First-principles data

Crystal & Space group & Case & Method & Remark & Result & expt. \\
\hline
AsInS & P2$_1$/m & $\mathrm{P_{As}}$, substituted fraction x = 1/8 & HSE06 & - & calculated maximum gap around the Fermi energy 0.226 eV; calculated energy gap between occupied and unoccupied states 0.226 eV & - \\
Ge$_4$SeTe$_3$ & Cm & $\mathrm{Se_{Te}}$[0] (site 1 of 2), 24-atom supercell & GW (G0W0@PBEsol) & - & calculated maximum gap around the Fermi energy 0.405 eV; calculated energy gap between occupied and unoccupied states 0.405 eV & - \\
magnesium zinc nitride Mg$_2$ZnN$_2$ & C2/m & $\mathrm{Mg_{Zn}}$[0], 40-atom supercell & PBEsol & - & calculated maximum gap around the Fermi energy 0.569 eV; calculated energy gap between occupied and unoccupied states 0.569 eV & - \\
rock-salt CaO & Fm-3m & Sb substituting for Ca, 1 in 16 & LDA & - & calculated maximum gap around the Fermi energy 2.738 eV; calculated energy gap between occupied and unoccupied states 0.000 eV & undoped CaO (rocksalt, Fm-3m): band gap = 6.9 eV \\
calcium manganese fluoride CaMnF$_6$ & Fm-3m & - & evGW0@r2SCAN & - & calculated maximum gap around the Fermi energy 7.767 eV; calculated energy gap between occupied and unoccupied states 7.767 eV & - \\
rubidium magnesium hydride Rb$_3$MgH$_5$ & I4/mcm & - & HSE06 & - & calculated maximum gap around the Fermi energy 4.036 eV; calculated energy gap between occupied and unoccupied states 4.036 eV & - \\
magnesium cadmium zinc oxide MgCdZn$_4$O$_6$ & Pm & $\mathrm{V_{O}}$[0] (site 6 of 6), 24-atom supercell & HSE06 & - & calculated maximum gap around the Fermi energy 2.065 eV; calculated energy gap between occupied and unoccupied states 2.065 eV & - \\
GeO$_8$Sn$_3$ & C222 & $\mathrm{In_{Sn}}$ (site 2 of 2), substituted fraction x = 1/9 & HSE06 & - & calculated maximum gap around the Fermi energy 2.790 eV; calculated energy gap between occupied and unoccupied states 0.195 eV; net spin magnetisation per cell 1 μB; largest atomic spin magnetic moment 0.209 μB & - \\
Th3P4-type Hf$_3$N$_4$ & - & - & HSE06 & - & calculated maximum gap around the Fermi energy 1.959 eV; calculated energy gap between occupied and unoccupied states 1.959 eV & band gap = 1.8 eV (at an unstated temperature, by x-ray absorption and emission) \\
zincblende BeSe & - & silver-on-beryllium substitution, 1 in every 27 substituted & HSE06 & - & calculated maximum gap around the Fermi energy 2.669 eV; largest atomic spin magnetic moment 0.146 μB & undoped BeSe (F-43m): band gap = 4.2 eV \\
CaAsSe3 & P1 & - & LDA & - & calculated maximum gap around the Fermi energy 1.038 eV; calculated energy gap between occupied and unoccupied states 1.038 eV & - \\
BaSi2 & P4332 & - & HSE06 & - & calculated maximum gap around the Fermi energy 0.461 eV; calculated energy gap between occupied and unoccupied states 0.461 eV & BaSi2 (phase not stated): band gap = 1.3 eV (approximate value) \\
magnesium cadmium zinc telluride MgCdZn$_8$Te$_{10}$ & P1 & - & AK13 & - & calculated maximum gap around the Fermi energy 2.208 eV; calculated energy gap between occupied and unoccupied states 2.208 eV & - \\
HgISbTe & Cm & $\mathrm{In_{Hg}}$, substituted fraction x = 1/6 & HSE06 & - & calculated maximum gap around the Fermi energy 0.477 eV; calculated energy gap between occupied and unoccupied states 0.000 eV & - \\
SnGe4S2Te3 & Cm & Se substituting for S (3-fold site), 1 in 6 & HSEsol & doubtful: the cells may differ in a second way, such as a distortion that only some of them made, so their differences needn't come from the stated change & calculated maximum gap around the Fermi energy 0.808 eV; calculated energy gap between occupied and unoccupied states 0.808 eV & - \\
magnesium tin zinc oxide Mg$_3$Sn$_2$ZnO$_6$ & Pm & $\mathrm{Pb_{Sn}}$ (site 1 of 2), substituted fraction x = 1/4 & r2SCAN+D3(BJ) & - & calculated maximum gap around the Fermi energy 2.260 eV; calculated energy gap between occupied and unoccupied states 2.260 eV & - \\
AsGa$_3$In$_2$P$_4$ & Cm & - & PBEsol & - & calculated maximum gap around the Fermi energy 0.222 eV; calculated energy gap between occupied and unoccupied states 0.222 eV & - \\
AgInSTe & I2$_1$2$_1$2$_1$ & $\mathrm{Al_{In}}$, substituted fraction x = 1/8 & PBE0 & - & calculated maximum gap around the Fermi energy 1.897 eV; calculated energy gap between occupied and unoccupied states 1.897 eV & - \\
Pb$_2$SeTe & Pmn2$_1$ & $\mathrm{As_{Te}}$, substituted fraction x = 1/8 & TM & - & calculated maximum gap around the Fermi energy 0.235 eV; calculated energy gap between occupied and unoccupied states 0.000 eV & undoped PbSe0.5Te0.5 (alloy, Fm-3m): band gap = 0.3 eV (300 K, optical gap) \\
BrCl$_3$Ta & Immm & $\mathrm{V_{Br}}$[0], 30-atom supercell & r2SCAN+D3(BJ)-ATM & - & calculated maximum gap around the Fermi energy 1.163 eV; calculated energy gap between occupied and unoccupied states 0.615 eV & - \\
cesium ytterbium chloride CsYbCl$_3$ & R-3m & $\mathrm{Rb_{Cs}}$, substituted fraction x = 1/7 & r2SCAN & - & calculated maximum gap around the Fermi energy 0.968 eV; calculated energy gap between occupied and unoccupied states 0.968 eV & - \\
chalcopyrite CuGaS$_2$ & - & $\mathrm{C_{Ga}}$, 25% C doping & HSE06 & - & calculated maximum gap around the Fermi energy 1.120 eV; calculated energy gap between occupied and unoccupied states 1.120 eV; net spin magnetisation per cell 1 μB; largest atomic spin magnetic moment 0.375 μB & undoped CuGaS2 (I-42d): band gap = 2.43 eV \\
indium gallium aluminum nitride In$_6$GaAlN$_8$ & Pm & $\mathrm{V_{N}}$[0] (site 7 of 8), 32-atom supercell & r2SCAN & - & calculated maximum gap around the Fermi energy 0.953 eV; calculated energy gap between occupied and unoccupied states 0.000 eV & - \\
sodium magnesium antimonide NaMgSb & P4/nmm & - & GW (G0W0@r2SCAN) & - & calculated maximum gap around the Fermi energy 1.781 eV; calculated energy gap between occupied and unoccupied states 1.781 eV & - \\
Cu3V2O8 & P-1 & Zr substituting for V, 1 in 4 & HSE06 & - & calculated maximum gap around the Fermi energy 1.918 eV; calculated energy gap between occupied and unoccupied states 1.918 eV; largest atomic spin magnetic moment 0.785 μB & undoped Cu3V2O8 (P-1): band gap = 2.18 eV (powder, diffuse reflectance) \\
zinc aluminum selenide Zn$_3$Al$_2$Se$_6$ & R3 & $\mathrm{I_{Se}}$ (site 1 of 4), substituted fraction x = 1/24 & r2SCAN+rVV10 & - & calculated maximum gap around the Fermi energy 2.433 eV; calculated energy gap between occupied and unoccupied states 0.000 eV & - \\
antifluorite K$_2$Po & - & - & HSE06 & - & calculated maximum gap around the Fermi energy 2.356 eV; calculated energy gap between occupied and unoccupied states 2.356 eV & - \\
chalcopyrite AgInS$_2$ & I-42d & $\mathrm{Lu_{Ag}}$, 25% Lu doping & B1WC & - & calculated maximum gap around the Fermi energy 0.421 eV; calculated energy gap between occupied and unoccupied states 0.000 eV; largest atomic spin magnetic moment 0.000 μB & undoped AgInS2 (chalcopyrite, I-42d): band gap = 1.9 eV \\
AgC$_2$N$_2$H$_4$S & P-1 & $\mathrm{V_{S}}$[0], 60-atom supercell & HISS & - & calculated maximum gap around the Fermi energy 5.007 eV; calculated energy gap between occupied and unoccupied states 5.007 eV & - \\
tin oxide Sn$_5$O$_6$ & P2$_1$/c & $\mathrm{N_{O}}$ (site 2 of 3), substituted fraction x = 1/24 & HSE06 & - & calculated maximum gap around the Fermi energy 1.741 eV; calculated energy gap between occupied and unoccupied states 0.000 eV & - \\
AlGaPSb & Pm & $\mathrm{Se_{Sb}}$ (site 2 of 2), substituted fraction x = 1/8 & HSE06 & - & calculated maximum gap around the Fermi energy 1.041 eV; calculated energy gap between occupied and unoccupied states 0.000 eV & - \\
MgGa2SnN4 & Pm & neutral Ga vacancy (site 2 of 2), 32-atom cell & DD-RSH-CAM & - & calculated maximum gap around the Fermi energy 2.423 eV; calculated energy gap between occupied and unoccupied states 2.423 eV; net spin magnetisation per cell 3 μB; largest atomic spin magnetic moment 0.734 μB & - \\